Au4CsRbP2 (space group I-4m2) by AM05 → enthalpy of formation -0.40 eV/atom
α-Si3N4 (space group P31c) by GFN1-xTB (tight binding) → mean atomic volume 11.4 Å^3/atom; vs experiment: volume 10.49 Å³/atom (diffraction)
vacancy-ordered double perovskite Cs2TeBr6 by DFT-HSE06 → computed VBM–CBM gap 2.82 eV; vs experiment: optical gap 2.2 eV (optical)
BaSiN2 (space group I-42d) by G0W0+BSE → n_BSE(589 nm) 2.527
TaAuCu (space group P-6m2) by DFT-PBEsol → bulk modulus B0 208 GPa
hexagonal MoP by HSE03 → lowest optical phonon frequency at Γ (imaginary shown as negative) 416.4 cm^-1
Pb3Mn2Se2Te3 (space group R3m) by DFT-r2SCAN (remark: not the ground state) → lowest optical phonon frequency at Γ (imaginary shown as negative) 33.18 cm^-1
Ni4Sr3BaSi4 (space group I4mm), under biaxial strain of +0.75% in the (100) plane by DFT-r2SCAN → D(E) averaged from about 0.4 eV below to about 0.4 eV above EF 0.653 states/eV per atom, E_strain 0.534 meV/atom, mean biaxial stress (tension positive) 0.459 GPa
ZnMnSr2O2Se2 (space group Cm) by N12 → enthalpy of formation -1.62 eV/atom
MoTa2ZrSi2 (space group Cm) by DFT-r2SCAN → electron-phonon coupling strength λ 0.360, electronic mean free path ℓ at room temperature 4.422 nm
HgCdSTe (space group Pmm2) by DFT-HSE06 → computed VBM–CBM gap 0.48 eV
Sn3SiGe4 (space group Amm2) by rev-vdW-DF2 → D(E) averaged from about 0.2 eV below to about 0.2 eV above EF 0.100 states/eV per atom